DFT results

1. K₆Pt₃GeC₁₇N₁₈ (space group Cm): DSH theoretical widest gap near the Fermi level 6.593 eV, theoretical gap between filled and empty levels 6.593 eV
2. Cd₃ZnS₂Te₂ (space group Pm): HSE06 theoretical widest gap near the Fermi level 1.393 eV, theoretical gap between filled and empty levels 1.393 eV
3. Ag₄HgGe₂S₇ (space group Cc), Si_Ge (site 1 of 2), substituted fraction x = 1/4: HSE06 theoretical widest gap near the Fermi level 1.702 eV, theoretical gap between filled and empty levels 1.702 eV
4. alpha-K₃NiO₂: sX-LDA theoretical widest gap near the Fermi level 1.172 eV, theoretical gap between filled and empty levels 1.172 eV, largest spin moment on one atom 1.312 μB
5. alpha-Ga2O3 (space group R-3c), Ir substituting for Ga, 1 in 16: HSE06 (remark: doubtful) theoretical widest gap near the Fermi level 2.718 eV; vs measured: undoped Ga2O3 (α, corundum, R-3c): band gap 5.1 eV
6. Bi₃PS₃ (space group P2₁/m), neutral V_Bi (next to 3 P and 3 S), supercell size: 28 atoms: LDA theoretical widest gap near the Fermi level 0.590 eV, theoretical gap between filled and empty levels 0.000 eV
7. Cu3PSe4 (space group Pmn21), Ir substituting for Cu (site 1 of 2), 1 in 12: HSE06 theoretical widest gap near the Fermi level 0.637 eV, theoretical gap between filled and empty levels 0.637 eV; vs measured: undoped Cu3PSe4 (Pmn21): band gap 1.35 eV (optical band gap)
8. hexagonal barium metatitanate (space group P6₃/mmc): HSE06 theoretical widest gap near the Fermi level 3.364 eV, theoretical gap between filled and empty levels 3.364 eV; vs measured: BaTiO3 (tetragonal, P4mm): band gap 3.3 eV